When ordered Sr0.5Ca0.5O2 (P2/c) is calculated with HSE06, of the electrons alone, at long wavelengths, the birefringence magnitude is 0.124 and the optical index n is 1.698. We ran r2SCAN, of the electrons alone on LiC2H (P21/m) and found that its birefringence magnitude is 0.201 and its optical index n is 1.599. We ran r2SCAN, of the electrons alone, at long wavelengths on KBe2(BO3)F2 (R-3c) and found that its birefringence magnitude is 0.080 and its optical index n is 1.480. In experiments on KBe2(BO3)F2 (R32), the size of the birefringence is 0.088 (at 400 nm, optically negative) and the refractive index is 1.472 (single crystal, at 589.3 nm, in the basal plane, oil immersion). When CsNaPtP2 (Cmcm) is calculated with r2SCAN, of the electrons alone, at long wavelengths, the birefringence magnitude is 1.508 and the optical index n is 3.068. We ran r2SCAN, of the electrons alone on PbI2 (Pnnm) and found that its birefringence magnitude is 0.037 and its optical index n is 2.450. In the lab, PbI2 (P-3m1) shows a refractive index of 2.7. When LiSc(SO4)2 (P-4) is calculated with r2SCAN, of the electrons alone, at long wavelengths, the birefringence magnitude is 0.011 and the optical index n is 1.494. Measurements on LiSc(SO4)2 (phase not stated) find a refractive index of 1.54 (single crystal, at 589 nm, least principal value). When LiMgSb (Pnma) is calculated with r2SCAN, of the electrons alone, at long wavelengths, the birefringence magnitude is 0.047 and the optical index n is 3.060. We ran r2SCAN, of the electrons alone, at long wavelengths on Y5As2O10(N3) (C2/m) and found that its birefringence magnitude is 0.131 and its optical index n is 2.000. We ran r2SCAN, of the electrons alone, at long wavelengths on AlPO4-20 and found that its birefringence magnitude is 0.000 and its optical index n is 1.361. Experimentally, AlPO4 (berlinite, P3121) has a refractive index of 1.524 (at 589 nm). When HgGaBSe4 (I-4) is calculated with r2SCAN, of the electrons alone, at long wavelengths, the birefringence magnitude is 0.059 and the optical index n is 2.803. We ran r2SCAN, of the electrons alone, at long wavelengths on Rb2SiSb2 (Ibam) and found that its birefringence magnitude is 0.743 and its optical index n is 2.568. When TlAsTe2 (R-3m) is calculated with r2SCAN, of the electrons alone, at long wavelengths, the birefringence magnitude is 0.057 and the optical index n is 5.830.